{"formula": "Cd4ZnS5", "sg": "R3m", "xc": "HSE06", "electronic part of the relative permittivity (εel)": 5.18, "real part of the refractive index": 2.28, "birefringence Δn": 0.015, "sub-bandgap reflectance": 0.152, "αe [Å³ per formula unit]": 33.6}
{"formula": "CoFeAlO4", "sg": "P4122, No. 91", "xc": "HSE06", "electronic part of the relative permittivity (εel)": 4.21, "real part of the refractive index": 2.05, "birefringence Δn": 0.006, "sub-bandgap reflectance": 0.119, "αe [Å³ per formula unit]": 8.75}
{"formula": "C2H2O4Pb", "sg": "P212121", "xc": "r²SCAN and r²SCAN+rVV10", "electronic part of the relative permittivity (εel)": 3.37, "ionic dielectric constant": 11.5, "real part of the refractive index": 1.84, "birefringence Δn": 0.064, "sub-bandgap reflectance": 0.087, "αe [Å³ per formula unit]": 10.8}
{"formula": "RhSbSe4", "sg": "C2/m", "xc": "r²SCAN and r²SCAN+rVV10", "electronic part of the relative permittivity (εel)": 13.5, "ionic dielectric constant": 4.33, "real part of the refractive index": 3.68, "birefringence Δn": 0.760, "sub-bandgap reflectance": 0.328, "αe [Å³ per formula unit]": 27.3}
{"formula": "potassium nickel phosphate", "sg": "Pna21, No. 33", "xc": "HSE06", "electronic part of the relative permittivity (εel)": 2.58, "real part of the refractive index": 1.61, "birefringence Δn": 0.053, "sub-bandgap reflectance": 0.054, "αe [Å³ per formula unit]": 8.08}
{"formula": "alpha-copper nitrate", "xc": "HSE06", "electronic part of the relative permittivity (εel)": 2.52, "real part of the refractive index": 1.59, "birefringence Δn": 0.114, "sub-bandgap reflectance": 0.052, "αe [Å³ per formula unit]": 9.49, "expt.": "Cu(NO3)2 (phase not stated): refractive index = 1.734 (at 589 nm, greatest principal value)"}
{"formula": "LaIrSbO6", "sg": "P312, No. 149", "xc": "PBEsol+U", "electronic part of the relative permittivity (εel)": 5.88, "ionic dielectric constant": 9.71, "real part of the refractive index": 2.42, "birefringence Δn": 0.384, "sub-bandgap reflectance": 0.173, "αe [Å³ per formula unit]": 18.4}
{"formula": "CoTeO4", "sg": "P21/c", "xc": "HSE06", "electronic part of the relative permittivity (εel)": 4.36, "real part of the refractive index": 2.09, "birefringence Δn": 0.094, "sub-bandgap reflectance": 0.124, "αe [Å³ per formula unit]": 8.49}
{"formula": "MgScInSe3", "sg": "Cmcm, No. 63", "xc": "HSE06", "electronic part of the relative permittivity (εel)": 8.03, "real part of the refractive index": 2.83, "birefringence Δn": 0.046, "sub-bandgap reflectance": 0.229, "αe [Å³ per formula unit]": 25.1}
{"formula": "lithium arsenide", "sg": "P63/mmc, No. 194", "xc": "r2SCAN", "electronic part of the relative permittivity (εel)": 6.54, "ionic dielectric constant": 4.68, "real part of the refractive index": 2.56, "birefringence Δn": 0.000, "sub-bandgap reflectance": 0.192, "αe [Å³ per formula unit]": 9.87, "expt.": "refractive index = 2.28 (at 589 nm)"}
{"formula": "Zn2TiO4", "sg": "Imma", "xc": "HSE06", "electronic part of the relative permittivity (εel)": 4.42, "real part of the refractive index": 2.10, "birefringence Δn": 0.162, "sub-bandgap reflectance": 0.126, "αe [Å³ per formula unit]": 9.60, "expt.": "Zn2TiO4 (Fd-3m): refractive index = 2.17 (at 589 nm)"}
{"formula": "TiGeO4", "sg": "P21/c, No. 14", "xc": "HSE06", "electronic part of the relative permittivity (εel)": 5.00, "real part of the refractive index": 2.24, "birefringence Δn": 0.149, "sub-bandgap reflectance": 0.146, "αe [Å³ per formula unit]": 8.08}
{"formula": "magnesium nitride", "sg": "R-3c, No. 167", "xc": "r2SCAN", "electronic part of the relative permittivity (εel)": 5.40, "ionic dielectric constant": 6.38, "real part of the refractive index": 2.32, "birefringence Δn": 0.178, "sub-bandgap reflectance": 0.159, "αe [Å³ per formula unit]": 8.49, "expt.": "Mg3N2 (Ia-3): refractive index = 2.3 (film, at 886 nm, spectroscopic ellipsometry)"}
{"formula": "Hf(CN2)2", "sg": "Pbcn", "xc": "HSE06", "electronic part of the relative permittivity (εel)": 3.86, "real part of the refractive index": 1.96, "birefringence Δn": 0.545, "sub-bandgap reflectance": 0.106, "αe [Å³ per formula unit]": 13.2}
{"formula": "CaZn2F6", "sg": "C2/m, No. 12", "xc": "r2SCAN", "electronic part of the relative permittivity (εel)": 2.18, "ionic dielectric constant": 6.84, "real part of the refractive index": 1.48, "birefringence Δn": 0.019, "sub-bandgap reflectance": 0.037, "αe [Å³ per formula unit]": 8.20}
{"formula": "Gd3InO6", "sg": "R-3", "xc": "PBEsol", "electronic part of the relative permittivity (εel)": 4.47, "ionic dielectric constant": 9.05, "real part of the refractive index": 2.11, "birefringence Δn": 0.039, "sub-bandgap reflectance": 0.128, "αe [Å³ per formula unit]": 19.0}